PBEsol+D3(BJ) predicts that GeSiC2 in R3m (-0.5% uniaxial strain along [0001]) has a theoretical band gap of 0.36 eV.

r2SCAN+rVV10 gives the barium strontium niobium oxide BaSrNb2O6 in Fm-3m, No. 225 a volume of 13.4 Å³/atom.

HSE06 hybrid DFT gives Ti2V2Ir in I4/mmm a density of states within about 0.2 eV of the Fermi level of 0.669 states/eV per atom.

HSE06 hybrid DFT gives the barium aluminum silicide Ba2AlSi in Amm2, No. 38 (remark: doubtful: it includes the strain energy of another functional's geometry) a formation energy of -0.35 eV/atom.

DFT (PBEsol) gives InO2SY in P4mm, No. 99 a shear modulus (Hill average) of 38.03 GPa, a Young's modulus (Hill average) of 100.8 GPa, an elastic constant C11 of 167.2 GPa, an elastic constant C12 of 77.00 GPa and an elastic constant C13 of 53.18 GPa.

PET-MAD-S 1.6 (machine-learned potential) gives C6PbSi5 in P31m, No. 157 an elastic constant C44 of 124.7 GPa, a Poisson's ratio (Hill average) of 0.199, a longitudinal speed of sound in a polycrystal of 8.903 km/s, a transverse speed of sound in a polycrystal of 5.459 km/s and an elastic Debye temperature of 795.6 K.

SCAN predicts that wurtzite BeO ((11-20) in-plane biaxial strain of -0.75%) has an energy relative to the unstrained cell of 1.570 meV/atom and a mean in-plane stress, positive in tension of -4.034 GPa.

DFT (PBEsol) gives intermetallic MoCu2Al in P2/m, No. 10 (cell parameters taken from TiCu2Al) (remark: doubtful) a mean Fermi velocity of 3.527 10⁵ m/s.

rev-vdW-DF2 predicts that the tantalum vanadium nitride TaV2N in C2/m, No. 12 (remark: without LO-TO splitting) has a highest zone-center phonon frequency of 707 cm-1.

PBE0 gives monoclinic ZrO2 in P21/c a theoretical band gap of 5.97 eV. Experiment gives it a band gap of 5.5 eV.

DD-PBE0 predicts that CdHgMg2SSe3 in Amm2, No. 38 has a theoretical band gap of 2.05 eV.

DFT (PBEsol) gives the gallium aluminum phosphide GaAl4P5 in I-4, No. 82 ((110) in-plane biaxial strain of +0.5%) a volume of 20.5 Å³/atom.

HSE06 hybrid DFT predicts that ZrPtNiGa in P-6m2 has a lowest optical phonon at the zone centre (negative if imaginary) of 77.01 cm⁻¹.

DFT (PBEsol) gives intermetallic YNiGa2 in R-3m, No. 166 a bulk modulus of 100 GPa.

HSE06 hybrid DFT gives Hf3InB in Pm-3m a formation energy of -0.45 eV/atom.

r2SCAN meta-GGA gives CaInSeS in R3m a formation energy of -1.33 eV/atom.